DFT results

At the PBEsol level, Cd$_4$RbP$_2$As [R-3m, rhombohedral] (remark: without LO-TO splitting) shows a highest zone-center phonon frequency of 271 cm⁻¹. At the HSE06 level, BaCu2P4 [Fddd] (remark: without LO-TO splitting) shows a highest zone-center phonon frequency of 467 cm⁻¹. According to PBEsol, AlBP2 [P3m1] (remark: without LO-TO splitting) has a highest zone-center phonon frequency of 726 cm⁻¹. At the PET-OMAD-S (machine-learned potential) level, ordered Ge$_{0.5}$Si$_{1.5}$C$_3$ [Cm, monoclinic] (at 5 GPa) (remark: without LO-TO splitting) shows a highest zone-center phonon frequency of 1058 cm⁻¹. According to r²SCAN, Si [Ia-3] (+1.5% uniaxial strain along [001]) (remark: without LO-TO splitting) has a highest zone-center phonon frequency of 458 cm⁻¹. Measurements on unstrained Si (diamond cubic, Fd-3m) find a highest zone-centre phonon of 520 cm⁻¹ (single crystal, micro-Raman). According to WC, B2 MgAu (remark: without LO-TO splitting) has a highest zone-center phonon frequency of 215 cm⁻¹. According to PBEsol, TaSc$_4$Mg$_3$ [P4/mmm, tetragonal] (remark: without LO-TO splitting) has a highest zone-center phonon frequency of 258 cm⁻¹. According to HISS, SnIn$_2$CaO$_6$ [R3, rhombohedral] (at 9 GPa) (remark: without LO-TO splitting) has a highest zone-center phonon frequency of 703 cm⁻¹. At the MACE-MPA-0 (machine-learned potential) level, Zr5NbC2N4 [Amm2] (remark: without LO-TO splitting) shows a highest zone-center phonon frequency of 595 cm⁻¹. At the HSE06 level, ZrTa2N [P4/nmm] (remark: without LO-TO splitting) shows a highest zone-center phonon frequency of 579 cm⁻¹. At the MACE-MPA-0 (machine-learned potential) level, Al [P6/mmm, hexagonal] (remark: without LO-TO splitting) shows a highest zone-center phonon frequency of 308 cm⁻¹. According to SevenNet-l3i5 (machine-learned potential), PtFeP [P4/nmm, tetragonal] (remark: without LO-TO splitting) has a highest zone-center phonon frequency of 411 cm⁻¹. At the r²SCAN level, Ga$_4$AsBi$_3$ [R3m, rhombohedral] (remark: without LO-TO splitting) shows a highest zone-center phonon frequency of 237 cm⁻¹. At the HSE06 level, Ruddlesden-Popper SnBa$_2$O$_4$ (strained +1.5% in shear between [001] and [100]) (remark: without LO-TO splitting) shows a highest zone-center phonon frequency of 607 cm⁻¹. According to PBEsol, V2Ni [Fmmm] (+2% biaxial strain in the (010) plane, other dimensions held) (remark: without LO-TO splitting) has a highest zone-center phonon frequency of 266 cm⁻¹. According to HISS, K2Li2SeTe [P4mm] (+1.2% uniaxial strain along [110]) (remark: without LO-TO splitting) has a highest zone-center phonon frequency of 352 cm⁻¹.